Gd2Te4O11 (C2/c): calculated and measured properties

Volume. Calculations give 14.89 Å³/atom with DFT-r2SCAN. In the lab it is 14.67 Å³/atom (diffraction).